Computed values

Compound & Space group & System & Method & Remark & Volume [Å³ per atom] & experiment \\
\hline
orthorhombic Lu$_3$AlO$_6$ (lutetium aluminum oxide) & #36 & - & MACE-MPA-0 (machine-learned potential) & - & 12.4 & - \\
MoCu & Pmma & - & PET-OMAD-S (machine-learned potential) & - & 13.4 & - \\
monoclinic C$_{22}$H$_{12}$S$_2$ & #4 & at 2 GPa & SevenNet-0+D3(BJ) (machine-learned potential) & - & 8.9 & C22H12S2 (P21) at ambient pressure: volume 10.66 Å³/atom (293 K, diffraction) \\
α-O$_2$Te & - & -1% uniaxial strain along [001] & SevenNet-0 (machine-learned potential) & - & 15.7 & unstrained O2Te (P41212): volume 14.70 Å³/atom (diffraction) \\
SbS & P-3m1 & - & LDA & - & 23.9 & - \\
monoclinic BaSn$_2$O$_3$ (barium tin oxide) & #15 & at 2 GPa & GGA-PBEsol & - & 19.6 & - \\
Ti3Se & Cmcm & - & r²SCAN & - & 16.3 & - \\
tetragonal Cu$_3$Ni intermetallic & #123 & - & r²SCAN & - & 11.2 & - \\
MnPt2Co3 & C2/m & - & HSE06 & doubtful: the cell isn't fully relaxed & 14.0 & - \\
hexagonal Mn & #194 & at 5 GPa & PET-OMAD-S (machine-learned potential) & - & 10.2 & Mn (I-43m) at ambient pressure: volume 12.20 Å³/atom (diffraction) \\
2H-NbSe$_2$ & - & +2% uniaxial strain along [11-20] & rVV10 & - & 23.2 & unstrained NbSe2 (P63/mmc): volume 21.44 Å³/atom (diffraction) \\
tetragonal MoCo$_2$Cu intermetallic & #139 & - & r²SCAN & - & 11.6 & - \\
cubic CaWF$_6$ (calcium tungsten fluoride) & #225 & - & r²SCAN-L & - & 18.7 & - \\
tetragonal Mn$_2$CoInN (manganese cobalt indium nitride) & #123 & +1% biaxial strain in the (001) plane & GGA-PBEsol & - & 11.3 & - \\
tetragonal MgZr$_2$Pt$_9$ intermetallic & #123 & - & SevenNet-l3i5 (machine-learned potential) & - & 16.4 & - \\
orthorhombic AgCd$_2$AlS$_4$ (silver cadmium aluminum sulfide) & #40 & - & GGA-PBEsol & - & 22.8 & - \\
tetragonal Ba$_2$ZrTiN$_4$ (barium zirconium titanium nitride) & #99 & - & GGA-PBEsol & - & 16.7 & - \\
tetragonal CaPtGa$_6$ intermetallic & #123 & +0.5% biaxial strain in the (001) plane & PET-OMAD-S (machine-learned potential) & - & 18.7 & - \\
orthorhombic Sr$_2$Co$_3$Ag$_4$ intermetallic & #69 & - & MACE-MPA-0 (machine-learned potential) & not the ground state & 19.5 & - \\
rhombohedral Mn$_3$Sn$_2$Se$_2$ (manganese tin selenide) & #166 & - & GGA-PBEsol & - & 16.9 & - \\
trigonal CdHgSeTe & #156 & +2.4% uniaxial strain along [1-100] & Stillinger-Weber (force field) & - & 31.1 & - \\
trigonal Cs$_2$TaCl$_6$ (cesium tantalum chloride) & #164 & - & MS-PBEl & - & 35.3 & Cs2TaCl6 (Fm-3m): volume 30.10 Å³/atom (200 K, diffraction) \\
tetragonal Pb$_2$FeTaO$_6$ (lead iron tantalum oxide) & #123 & - & r²SCAN & not the ground state & 12.9 & - \\
rhombohedral AlCdSbTe & #160 & - & SevenNet-l3i5 (machine-learned potential) & - & 33.0 & - \\